Calculated properties

stannite-type Cu2HgGeS4, point defect Re_Cu, 1-in-8 replacement; HISS (remark: doubtful: the moment doesn't fit the electron count, so bands are partly filled on this k-mesh); calculated widest gap in the density of states around E_F: 0.526 eV; calculated energy gap between occupied and unoccupied states: 0.000 eV; total spin magnetic moment of the cell: 1.498 Bohr magnetons; largest single-site spin moment (m_max): 0.600 Bohr magnetons; vs expt.: undoped Cu2HgGeS4 (high-temperature orthorhombic, Pmn21): band gap = 1.6 eV
Mn2Ge [P63/mmc], As substituting for Ge, 16.7% As; PBEsol+DMFT; max. long-lived d moment (PM state): 2.619 Bohr magnetons; instantaneous d-shell moment (maximum over sites): 3.002 Bohr magnetons
wurtzite indium(III) arsenide [#186], point defect Se_In, 1-in-18 replacement; r2SCAN+rVV10 (remark: doubtful: the moment doesn't fit the electron count, so bands are partly filled on this k-mesh); calculated widest gap in the density of states around E_F: 0.300 eV; calculated energy gap between occupied and unoccupied states: 0.000 eV; vs expt.: InAs (wurtzite, P63mc): band gap = 0.48 eV (nanostructure, 10 K, polarized photocurrent spectroscopy)
scheelite-type strontium molybdate [#88], point defect As_Mo, 1-in-4 replacement; SCAN+rVV10 (remark: doubtful: it includes the strain energy of another functional's geometry); energy of substitution: 5.3 eV
ordered CdS0.2Te0.4Se0.4 [#8]; HSE06 hybrid DFT; calculated electronic band gap: 0.0 eV
Na6MgSn2 [#12]; DFT (PBEsol); formation energy from the elements: -0.2 eV per atom
RuNi2Cu2(10-11) slab [#166], 4.4-Å-thick slab; HSE06 hybrid DFT; work function φ: 4.6 eV
VMoC [P3m1]; HSEsol; electronic density of states near the Fermi level (within about 0.2 eV): 0.382 states/eV per atom; average electron speed at the Fermi level: 5.954 10⁵ m/s
Ti3Al [I4/mmm], neutral Ti vacancy (site 1 of 2), 36-atom cell; HISS; electronic density of states near the Fermi level (within about 0.4 eV): 0.671 states/eV per atom
ordered Zn0.75Hg0.25S0.25Se0.25Te0.5 [#42]; r2SCAN meta-GGA; mean Hg–neighbor distance (4 nearest neighbors): 2.720 Å
NbW3S6Se2 [#44], point defect V_S^× (next to 1 Nb and 2 W), 24-atom cell, chemical potentials of the pure elements; rVV10; energy of formation: 3.3 eV
Cd4ZnS4Te [I-4m2]; DFT-LDA; calculated electronic band gap: 0.2 eV
V6RuPd [Pm-3], neutral Ru-on-V antisite, 32-atom cell, from the pure elements; r2SCAN meta-GGA; energy of formation: 0.0 eV
Hf5TiZr2O2 [I4/mmm]; DFT (PBEsol); average volume per atom: 17 A^3/atom
FePdNi(100) slab [#107], 6.5-Å-thick slab; HSE06 hybrid DFT; work function φ: 4.1 eV
Hg3ZrSe2Cl6 [P21/c], Ga substituting for Hg (site 1 of 2), 16.7% Ga; M06-SX (remark: doubtful: a hybrid seldom loses a moment, so this one has probably kept a false state from its start); calculated widest gap in the density of states around E_F: 2.719 eV; calculated energy gap between occupied and unoccupied states: 0.000 eV; total spin magnetic moment of the cell: 0.000 Bohr magnetons; largest single-site spin moment (m_max): 0.000 Bohr magnetons